DFT results

Within vdW-DF-cx, 2H beta-gallium selenide is found to have a volume of 24.4 Å³ per atom. When it is measured, the volume is 24.24 Å³/atom (diffraction).
SrIn2P2 (P63/mmc) was studied in r2SCAN meta-GGA, where its net moment equals 0.00 μB per atom.
Na10Cu5Ti4GeO20 (C2/m) was studied in HSE06, on the structure from r2SCAN+U, where its electronic permittivity equals 3.95.
antiperovskite Sc3InN (Pm-3m) was studied in r2SCAN meta-GGA, where its density equals 4.95 g/cm³, its energy above competing phases equals -113 meV/atom, its cohesive energy equals 5.13 eV/atom and its states at Fermi level equals 0.47 per eV per atom.
Within rev-vdW-DF2, Ba3Ir (Cmcm) is found to have an energy of formation of -0.17 eV per atom.
Within r2SCAN+U, Na2NiO2 (Immm) (temperature: 300) is found to have a lattice thermal conductivity in its best direction at 300 K by the Boltzmann equation in r2SCAN+U of 47.66 W/(m K), a mean lattice thermal conductivity with one isotope of each element at 300 K by the Boltzmann equation in r2SCAN+U of 23.06 W/(m K), a share of the heat-carrying phonons' scattering that is by four-phonon collisions at 300 K by the Boltzmann equation in r2SCAN+U of 11.3 %, a free path beyond which half of the heat is carried at 300 K by the Boltzmann equation in r2SCAN+U of 37.5 nm, a lattice thermal conductivity along a at 300 K by the Boltzmann equation in r2SCAN+U of 11.22 W/(m K) and a lattice thermal conductivity along b at 300 K by the Boltzmann equation in r2SCAN+U of 47.66 W/(m K).
Within derived from HSE06+D3, and from the Bethe-Salpeter equation (on r2SCAN's bands, from G0W0's gap), with any spin-orbit correction, winstanleyite (titanium tellurite) (gap: G0W0) is found to have a photon energy of the first bright exciton, with its try's spin-orbit shift of 4.06 eV.
The (100) surface of Bi4W2O11Te (P2/c) was studied in r2SCAN meta-GGA, where its ionization potential equals 5.34 eV.
Within r2SCAN meta-GGA, lithium thiophosphate (#121) is found to have a shear modulus of 15 GPa and a Young's modulus of 40 GPa. Measurements on Li3PS4 (amorphous) find a Young's modulus of 23 GPa (75Li2S-25P2S5 glass, approximate, ultrasonic velocities).
Within r2SCAN+rVV10, magnesium antimonide (MgSb$_{2}$) (#98) (temperature: 300) is found to have a lattice thermal conductivity in its best direction at 300 K by the Boltzmann equation in r2SCAN of 4.20 W/(m K), a mean lattice thermal conductivity with one isotope of each element at 300 K by the Boltzmann equation in r2SCAN of 3.47 W/(m K), a share of the heat-carrying phonons' scattering that is by four-phonon collisions at 300 K by the Boltzmann equation in r2SCAN of 11.7 %, a free path beyond which half of the heat is carried at 300 K by the Boltzmann equation in r2SCAN of 51.6 nm, a lattice thermal conductivity along a at 300 K by the Boltzmann equation in r2SCAN of 3.05 W/(m K) and a lattice thermal conductivity along b at 300 K by the Boltzmann equation in r2SCAN of 3.05 W/(m K).
Within r2SCAN+rVV10, CuHgZnAlS4 (I-4) is found to have an energy of formation of -0.77 eV per atom.
Within r2SCAN meta-GGA, L21 Co$_{2}$TaGa is found to have a net moment of 0.50 μB per atom.
Al$_{2}$SeO$_{6}$ (#136) was studied in r2SCAN meta-GGA, where its energy of formation equals -2.09 eV per atom.
Within HSE06+D3, Li2Mg4Si2Te (P-3m1) is found to have a net moment of 0.00 μB per atom.
NiSc$_{4}$N$_{4}$H (#71) was studied in r2SCAN meta-GGA, where its bulk modulus equals 203 GPa.
Within r2SCAN meta-GGA, CeHfGeO6 (P312) is found to have an energy of formation of -2.98 eV per atom.
indium aluminum telluride (InAlTe$_{5}$) (#36) was studied in r2SCAN+rVV10, where its net moment equals 0.00 μB per atom.
delafossite copper scandium oxide (#166) (temperature: 300) was studied in Boltzmann equation in r2SCAN, where its mean lattice thermal conductivity at 300 K by the Boltzmann equation in r2SCAN equals 22.29 W/(m K), its lattice thermal conductivity in r2SCAN at 300 K in the worst direction equals 18.9 W/(m K), its ratio of the best direction's lattice thermal conductivity to the worst's at 300 K by the Boltzmann equation in r2SCAN equals 1.54, its mean width of the phonons, as a share of their frequency, at 300 K by the Boltzmann equation in r2SCAN equals 1.62 % and its share of the lattice thermal conductivity that is tunnelling between modes at 300 K by the Boltzmann equation in r2SCAN equals 0.68 %.
RbPd2P2 (P4/mmm) was studied in r2SCAN, from the Fermi surface, where its mean plasma frequency equals 3.94 eV.
patronite VS4 (C2/c) was studied in HSE06 hybrid DFT, where its computed band gap equals 2.61 eV. Experimentally, VS4 (C2/c) has a band gap of 1.0 eV (approximate).
Within r2SCAN meta-GGA, titanium tin fluoride (TiSnF$_{6}$) (#1) is found to have a density of 4.04 g/cm³, an energy above competing phases of 13 meV/atom and a cohesive energy of 4.85 eV/atom.
Within r2SCAN meta-GGA, K$_{2}$SnSi$_{3}$O$_{9}$·H$_{2}$O (#14) is found to have a density of 3.12 g/cm³, an energy above competing phases of 12 meV/atom and a cohesive energy of 5.30 eV/atom.
chromium gallium boride (Cr$_{2}$GaB) (#194) was studied in DFT (PBEsol), where its volume equals 11.1 Å³ per atom.
Within the Boltzmann equation for a metal (on r2SCAN's electron-phonon coupling, with PBEsol's spin-orbit correction), lanthanum bismuth telluride (La$_{5}$BiTe$_{4}$) (#139) is found to have a mean free path of electrons at 300 K in r2SCAN, with any correction for spin-orbit coupling of 5.9 nm, a phonon-limited resistivity at 300 K of 32.39 μΩ cm, a resistivity at 300 K of a square wire 8 nm wide in r2SCAN, with any correction for spin-orbit coupling of 48.0 μΩ cm, a Drude lifetime of the electrons at 300 K in r2SCAN, with any correction for spin-orbit coupling of 8.9 fs, a ratio of the highest to the lowest resistivity by direction in r2SCAN, with any correction for spin-orbit coupling of 1.19 and a phonon-limited resistivity at 300 K along the best direction in r2SCAN, with any correction for spin-orbit coupling of 30.69 μΩ cm.
cesium rubidium indium antimonide (CsRbInSb$_{2}$) (#62) was studied in Slack's formula on r2SCAN+rVV10's elastic constants, where its lattice thermal conductivity at 300 K by Slack's formula equals 0.1 W/(m K).
Ca3YSe3I (Pm-3m) was studied in r2SCAN+rVV10, where its density equals 4.57 g/cm³, its energy above competing phases equals 175 meV/atom, its cohesive energy equals 4.46 eV/atom and its states at Fermi level equals 0.33 per eV per atom.
zirconium tin oxide (ZrSn$_{2}$O$_{6}$) (#136) (temperature: 300) was studied in r2SCAN meta-GGA, where its lattice thermal conductivity along c at 300 K by the Boltzmann equation in r2SCAN equals 29.55 W/(m K).
Li3La3Bi4 (I-43d) was studied in HSE06 hybrid DFT, where its computed least direct gap equals 0.57 eV.
Within r2SCANh, BaAcGaTiO6 (F-43m) is found to have a static permittivity of 44.1.
MgGa2GeN4 (Pmn21) was studied in r2SCAN+rVV10, where its net moment equals 0.00 μB per atom.
aluminum boride (Al$_{3}$B) (#166) (spin-orbit: if heavy) was studied in isotropic Eliashberg theory in r2SCAN, where its superconducting temperature by isotropic Eliashberg theory equals 0.5 K.
Within AMSET (on r2SCAN's bands), HfGe2N4 (R-3m) (wavelength: 355, thickness: 2000, diameter: 50, bias: 3, gap: HSE06, bands: semilocal) is found to have a mobility of electrons in the photodiode of 293.6 cm²/(V s) and a mobility of holes in the photodiode of 50.5 cm²/(V s).